Simulation summary

When Cs2NaInF6 (Fm-3m) is measured, the volume is 17.65 Å³/atom (diffraction). When Cs₂NaInF₆ (Fm3̄m) is calculated with PBE, the V/N is 18.7 Å³ per atom.

When Sc₆Ni₁₆Ge₇ (Fm3̄m) is calculated with r²SCAN, the V/N is 13.3 Å³ per atom.

We ran r²SCAN on KNaBi₂O₄ (C2) and found that its V/N is 17.8 Å³ per atom.

When NaAlTe₂ (I4/mcm) is calculated with r²SCAN+rVV10, the V/N is 28.7 Å³ per atom.

We ran HSE06 on AlHTe (P3m1) and found that its V/N is 28.6 Å³ per atom.

We ran r²SCAN on NaNi3GaO5 (P2/m) and found that its V/N is 9.6 Å³ per atom.

When Ta2Fe3Co (P63/mmc) is calculated with r²SCAN, the V/N is 13.3 Å³ per atom.

When Na₅TaO₅ (C2/c) is calculated with r²SCAN+rVV10, the V/N is 13.7 Å³ per atom.

We ran r²SCAN on Gd₂Y₃P₄ (C2/m) and found that its V/N is 25.2 Å³ per atom.

We ran r²SCAN+rVV10 on Tl2SeCl6 (Fm-3m) and found that its V/N is 26.0 Å³ per atom.

We ran r²SCAN+rVV10 on Sr2SeS (Fd-3m) and found that its V/N is 28.8 Å³ per atom.

When Li3Cr2TiO6 (C2/m) is calculated with r²SCAN+U, the V/N is 9.0 Å³ per atom.

We ran r²SCAN on CoHfN (P4/nmm) and found that its V/N is 11.7 Å³ per atom.

We ran r²SCAN on Fe₂RhAu₂ (I4/mmm) and found that its V/N is 14.9 Å³ per atom.

We ran r²SCAN+rVV10 on NiHf2Te4 (Cm) and found that its V/N is 28.4 Å³ per atom.

We ran r²SCAN+rVV10 on Cu5Se2S10 (P2/m) and found that its V/N is 17.3 Å³ per atom.